First-principles data

| Compound | Symmetry | Case | Functional | Result | experimental value |
|---|---|---|---|---|---|
| InAlN2 | R3m | +3% biaxial strain in the (0001) plane, other dimensions held | PET-OMAD-S+D3(BJ) (machine-learned potential) | energy relative to the unstrained cell 25.44 meV/atom; mean in-plane stress, positive in tension 10.04 GPa | - |
| AlBAs2 | P-4m2 | - | PBEsol on HSE06 bands with spin–orbit coupling | hole mobility at 300 K (in the strained plane, on average) 864.7 cm²/(V s) | - |
| bcc Na | - | - | PBE | density of states within about 0.2 eV of the Fermi level 0.457 states/eV per atom; mean Fermi velocity 10.74 10⁵ m/s; Drude plasma energy (mean over directions) 6.050 eV; resistivity times mean free path, ρλ (mean over directions) 13.93 10⁻¹⁶ Ω m² | plasma energy = 5.7 eV (Drude fit to optical data) |
| CsO | P63/mmc | - | PBEsol | density 5.101 g/cm³; mean distance to the nearest neighbour 2.276 Å; lattice constant a 4.765 Å; lattice constant c 9.859 Å; mean distance from the Cs site to its 6 nearest neighbours 3.047 Å | CsO (Immm): density = 4.74 g/cm³ (powder, X-ray density) |